Simulation summary

Formula	Symmetry	Case	Functional	Remark	Result	observed
orthorhombic Ga2Al5As7	Imm2, No. 44	O(i) (q = 0), periodic cell with 28 atoms	HISS	-	computed widest gap near the Fermi level 2.325 eV; computed gap between filled and empty levels 2.325 eV	-
MnFe2Co2	P-1	-	MACE-MPA-0 (machine-learned potential)	-	shear modulus (Hill average) 69.81 GPa; Young's modulus (Hill average) 181.7 GPa; highest zone-centre vibration of the computed cell 262.7 cm⁻¹; Poisson's ratio (Hill average) 0.301; longitudinal speed of sound in a polycrystal 5.470 km/s; transverse speed of sound in a polycrystal 2.918 km/s	-
hexagonal La5Sn3O	P63/mcm, No. 193	Si(Sn), 1-in-12 replacement	DFT (PBEsol)	-	lattice constant a 9.335 Å; lattice constant c 6.578 Å; mean distance from the doped site to its 13 nearest neighbours 3.487 Å; change in volume per atom -1.298 %	-
monoclinic Rb2IrO2F4(110) surface	C2/m, No. 12	10.3 Å thick	SevenNet-0 (machine-learned potential)	-	surface energy 0.23 J/m²	-
monoclinic SnSi4C5	Cm, No. 8	P(C) (site 2 of 5), 1-in-15 replacement	r2SCAN meta-GGA	-	lattice constant a 10.61 Å; lattice constant b 3.211 Å; lattice constant c 7.896 Å; mean distance from the doped site to its 4 nearest neighbours 2.247 Å; change in volume per atom 3.746 %	-
hexagonal KCuS	P63/mmc, No. 194	Cu(S) (q = 0), vs. pure elements, 24 atoms/cell	r²SCAN+D3(BJ)	-	formation energy 4.99 eV	-
orthorhombic BaCu4Se3	Cmcm, No. 63	Bi(Se) (6-fold site), 1-in-12 replacement	DFT (PBEsol)	-	substitution energy 1.44 eV	-
cubic Ta6GaSb	Pm-3, No. 200	Sb(Ta) (q = 0), vs. pure elements, 32 atoms/cell	HSE06 hybrid DFT	doubtful: it includes the strain energy of another functional's geometry	formation energy 0.60 eV	-
tetragonal V4Co5(100) surface	I4/mmm, No. 139	7.6 Å thick	GAM	-	work function 3.94 eV	-
δ1-MoN	-	-	r2SCAN meta-GGA	-	density of states within about 0.4 eV of the Fermi level 0.557 states/eV per atom	-
orthorhombic Pt3Sb2(110) surface	Ibam, No. 72	11.1 Å thick	HSE06 hybrid DFT	doubtful: it includes the strain energy of another functional's geometry	surface energy 1.43 J/m²	-
hexagonal ZrOs3B2	P6/mmm, No. 191	-	MS-B86bl	-	density of states within about 0.4 eV of the Fermi level 0.606 states/eV per atom	-
Ca3PdAl3Ge2	P-62m	-	r²SCAN+SOC	doubtful	density of states within about 0.2 eV of the Fermi level 0.393 states/eV per atom	-
trigonal TlMnAsI6	P312, No. 149	As(i) (q = 0), periodic cell with 27 atoms	PBE0	doubtful	computed widest gap near the Fermi level 1.816 eV	-
tetragonal Ag2Cu3	P4/nmm, No. 129	Zn(Ag) (13-fold site), 1-in-16 replacement	r²SCAN+rVV10	-	substitution energy -0.26 eV	-
orthorhombic CoNi3Al3	Imm2, No. 44	-	DFT (PBEsol)	-	volume 11.8 Å³ per atom	-
cubic AuCuSi(110) surface	F-43m, No. 216	6.1 Å thick	DFT-LDA	-	density of states within about 0.2 eV of the Fermi level 0.420 states/eV per atom	-
B11 TiAu	P4/nmm, No. 129	Li(Ti), 1-in-16 replacement	PET-OMAD-S (machine-learned potential)	-	substitution energy 1.11 eV	-
orthorhombic Au5Sb3	Pmm2, No. 25	V(Sb) (q = 0) (site 1 of 3), periodic cell with 32 atoms	TM	-	density of states within about 0.4 eV of the Fermi level 0.402 states/eV per atom	-
ε-Au3In	-	-	r2SCAN meta-GGA	-	volume 18.4 Å³ per atom	volume = 17.98 Å³/atom (diffraction)
LiOH	P4/nmm	neutral H vacancy, 24-atom cell	N12	-	net spin moment of the cell 1 μB; largest spin moment on one atom 0.730 μB	-
Pd	Fm-3m	Ti substituting for Pd, 1 in 27	HSE06 hybrid DFT	-	density of states within about 0.4 eV of the Fermi level 1.132 states/eV per atom	-
CaAl4	I4/mmm	(100) surface, 10.7 Å film	MACE-MPA-0 (machine-learned potential)	-	surface energy 0.86 J/m²	-
L12 Pt3Sn	Pm-3m, No. 221	Ni(Sn), 1-in-8 replacement	LDA (VWN)	doubtful	net spin moment of the cell 1.679 μB	-